Simulation summary

| Formula | Space group | Method | Result | measured |
|---|---|---|---|---|
| tetragonal CaNi<sub>2</sub>P<sub>2</sub> | I4/mmm | PBE | net magnetization 0.0 Bohr magnetons per atom | - |
| rhombohedral Be<sub>10</sub>Al<sub>2</sub>C<sub>5</sub>N<sub>2</sub> | R3m | r2SCAN | formation enthalpy -0.5 eV atom⁻¹ | - |
| Li7Lu8AgO16 | Cm | HSE06 | crystal density 7.83 g/cm3; energy above the convex hull of competing phases 31 meV/atom | - |
| Ta2Co3OsBe2 | Pn-3m | r2SCAN | formation enthalpy -0.2 eV atom⁻¹ | - |
| orthorhombic GdBO<sub>3</sub> | Pnma | r2SCAN | B<sub>0</sub> 128 GPa | GdBO3 (monoclinic pseudo-vaterite, C2/c): bulk modulus = 170 GPa (nanostructure, 300 K, synchrotron powder XRD in diamond anvil cell) |
| hexagonal Zr<sub>2</sub>MnGa<sub>3</sub> | P6<sub>3</sub>/mmc | r2SCAN | maximum local moment m<sub>max</sub> 3.52 Bohr magnetons; μ<sub>0M</sub> 0.00 T; unsigned degree of spin polarisation at E<sub>F</sub> 0.0 %; energy of the lowest non-ferromagnetic order relative to the ferromagnetic state -50 meV per magnetic atom | - |
| orthorhombic CrNi<sub>3</sub>B<sub>4</sub> | Pmm2 | r2SCAN | cell volume per atom 8 A^3/atom | - |
| RbICl2 | R-3m | r2SCAN | cell volume per atom 34 A^3/atom | - |
| monoclinic CuCo(CO<sub>3</sub>)<sub>2</sub> | P2<sub>1</sub>/c | r2SCAN | net magnetization 0.0 Bohr magnetons per atom | - |
| orthorhombic Mn<sub>3</sub>Ir<sub>4</sub> | Immm | r2SCAN | computed band gap 0.0 eV | - |
| rhombohedral Au<sub>3</sub>Hg | R-3m | r2SCAN | net magnetization 0.0 Bohr magnetons per atom | - |
| orthorhombic CsBaInThTe<sub>5</sub> | Cmc2<sub>1</sub> | HSE06 | computed smallest direct gap 1.55 eV | - |
| CsMn4As3 | P63/mmc | r²SCAN+rVV10 | computed smallest direct gap 0.76 eV | - |
| monoclinic K<sub>2</sub>CrTe<sub>2</sub> | C2/m | r²SCAN+rVV10 | formation enthalpy -0.9 eV atom⁻¹ | - |
| hexagonal MnBe<sub>2</sub> | P6<sub>3</sub>/mmc | r2SCAN | formation enthalpy -0.2 eV atom⁻¹ | - |
| monoclinic CuS<sub>2</sub> | P2<sub>1</sub> | PBE | net magnetization 0.0 Bohr magnetons per atom | - |